Mn3AgZn4 in No. 65, lattice parameters set to Mn3CuZn4 values
functional: GGA-PBEsol
mean distance to the nearest neighbour: 2.543 Å
mean distance from the Ag site to its 12 nearest neighbours: 2.642 Å

Ti8C5 in No. 166, -1% (11-20) biaxial strain
functional: r2SCAN+D3(BJ)-ATM
calculated band gap: 0.00 eV

LiGe2N3 in No. 36
functional: LDA
volume: 11.0 Å³/atom

AgMgBO3 in No. 194
functional: r2SCAN+rVV10
mean electron mass: 0.36 m_e

ScSn2 in No. 141
functional: LDA
density of states within about 0.4 eV of the Fermi level: 0.500 states/eV per atom

Ag2TaNbO6 in R3
functional: HSE06@PBE
calculated smallest direct gap: 3.740 eV

NiSi in No. 59, -1.2% axial strain in the [010] direction
functional: GGA-PBEsol
remark: without LO-TO splitting
top optical phonon: 417 cm-1
measured: NiSi (Pnma): highest zone-centre phonon 398 cm⁻¹ (film, Raman scattering at room temperature)

InGaN2 in No. 166
functional: optB88-vdW
remark: without LO-TO splitting
top optical phonon: 527 cm-1

WMo3O8 in No. 148
functional: LAK
net moment: 0.67 μB/atom

PbSi4C5 in No. 160, +1.2% (0001) biaxial strain
functional: PBE+D3
calculated smallest direct gap: 1.911 eV

La2NiZnSb4 in P-4m2
functional: PW91
density of states within about 0.2 eV of the Fermi level: 0.324 states/eV per atom

MgSnTe2 in No. 123
functional: GGA-PBE
remark: without LO-TO splitting
top optical phonon: 106 cm-1

Fe3Si in Fm-3m
functional: GGA-PBEsol
density of states within about 0.2 eV of the Fermi level: 0.830 states/eV per atom
mean Fermi velocity: 2.204 10⁵ m/s
spin polarisation near the Fermi level: 4.00 %
largest spin moment on one atom: 2.450 μB
Drude plasma energy (mean over directions): 3.876 eV
resistivity times mean free path, ρλ (mean over directions): 9.643 10⁻¹⁶ Ω m²
measured: ordered moment 1.2 μB (for Fe)

Zr2SiN4 in No. 9
functional: GGA-PBE
energy of formation: -1.27 eV/atom

gamma-Si3N4, at p = 3 GPa
functional: RPBE
calculated band gap: 3.34 eV
measured: Si3N4 (c (cubic), Fd-3m) at ambient pressure: band gap 4.8 eV

BaSrTi2O6 in Imm2
functional: HSE
calculated band gap: 3.42 eV
measured: Ba0.5Sr0.5TiO3 (alloy, Pm-3m): optical gap 3.96 eV (film)